Simulation summary

compound, space group, case, theory, remark, result, expt.
NaCdSb, Pnma, "(010) surface, 11.8 Å film", DFT (r2SCAN), -, ionization potential 4.07 eV, -
rhombohedral Zr2N2ClBr, R3m, "freestanding sheet, 1L nanosheet", SevenNet-l3i5+D3(BJ) (machine-learned potential), -, formation enthalpy -1.81 eV/atom, -
GeSi4C, Cm, "(010) surface, 7.2 Å film", DFT-PBE, -, ionization potential 4.91 eV, -
hexagonal AgCo, P6_3/mmc, "(10-10) slab, slab thickness = 6.9 Å", EAM (force field), -, surface energy per unit area 1.08 J/m², -
trigonal Cd2HgS2Se, P3m1, "substitutional In impurity at the Cd site (next to 1 S and 3 Se), on 1 of 8 sublattice sites", DFT-PBEsol, -, cell length a 4.209 angstrom; cell parameter along the c axis 10.31 angstrom; average bond length at the dopant site (4 nearest neighbors) 2.586 angstrom; relative variation of the volume per atom 1.342 %, -
monoclinic NaOH, P21/m, "N substituting for O, 1 in 8", DFT-PBEsol, doubtful, maximum local spin moment 0.299 μB, -
monoclinic RbCs3O4, C2, -, DFT-PBEsol, -, static dielectric constant ε0 7.3, -
tetragonal Ga2InN3, I-4m2, "neutral Ga vacancy defect, 30 atoms per supercell", LAK, -, net spin magnetisation per cell 3 μB; maximum local spin moment 0.561 μB, -
hexagonal MoWS4, P-6m2, -, hybrid DFT (HSE06), -, computed width of the largest electronic gap close to EF 1.452 eV; computed HOMO-LUMO gap 1.452 eV, "MoWS4 (alloy, P63/mmc): band gap = 1.4 eV (photoluminescence at ambient conditions)"
Fe2AsCl, -, sheet, hybrid DFT (HSE06), -, maximum local spin moment 3.019 μB, -
NiAs2, -, "(111) film, about 10 Å thick", DFT-PBEsol, -, cell length a 4.088 angstrom; mean nearest-neighbour distance 2.474 angstrom; out-of-plane distance between the outermost atoms 8.130 angstrom, -
CuPt-type GaInP2, -, "(11-20) slab, slab thickness = 6.1 Å", HSE06@PBE, -, ionization potential 5.71 eV, -
GeSSe, P21/m, "sheet, 2 layers", vdW-DF-cx, -, density of states within about 0.2 eV of the Fermi energy 0.106 states/eV per atom, -
monoclinic MoTe2, -, -, DFT (r2SCAN), -, density of states within about 0.4 eV of the Fermi energy 0.324 states/eV per atom, -
Ga4Al4As3Sb5, P1, "neutral As-on-Al antisite (site 1 of 4), 32-atom cell", DFT-PBE, -, average outward relaxation of the first-neighbor shell around the defect 0.101 angstrom; displacement d_max of the most displaced host atom 0.123 angstrom, -
monoclinic SbPO4, P2_1/m, "freestanding sheet, 2 ML", MACE-MPA-0+D3(BJ) (machine-learned potential), -, cleaving energy 0.59 J/m², -
rhombohedral Au3RbK2Sb2, R3m, -, r2SCAN+D3(BJ), -, "energy of mixing ΔE_mix (reference states: Rb3Au3Sb2 and K3Au3Sb2, both in space group R-3m) 13.01 meV per atom", -
rhombohedral Al4CuPt, R-3m, -, DFT-PBEsol, -, formation enthalpy -0.53 eV/atom, -
rhombohedral GaTe, R3m, "freestanding sheet, 1L nanosheet", DFT (LDA), -, conduction band minimum below the vacuum level 3.97 eV, -
trigonal GaIn3Se4, P3m1, -, DFT (LDA), -, computed HOMO-LUMO gap 0.101 eV, -
rhombohedral Al3GaO6, R3, "neutral Al vacancy defect (site 2 of 3), 40 atoms per supercell", DFT-PBE, -, average outward relaxation of the first-neighbor shell around the defect 0.166 angstrom; displacement d_max of the most displaced host atom 0.198 angstrom, -
cubic PtLu2Li, Fm-3m, "(110) slab, slab thickness = 7.2 Å", DFT (r2SCAN), -, surface energy per unit area 1.17 J/m², -
trigonal MoWSe2Te2, P3m1, "substitutional vanadium impurity at the W site, on 1 of 4 sublattice sites", rev-vdW-DF2, -, cell length a 3.431 angstrom; cell parameter along the c axis 13.42 angstrom; average bond length at the dopant site (6 nearest neighbors) 2.595 angstrom; relative variation of the volume per atom -0.585 %, -
hexagonal MgLi5, P-62m, "(10-10) slab, slab thickness = 18.3 Å", DFT-PBE, doubtful: it includes the strain energy of another functional's geometry, surface energy per unit area 0.52 J/m², -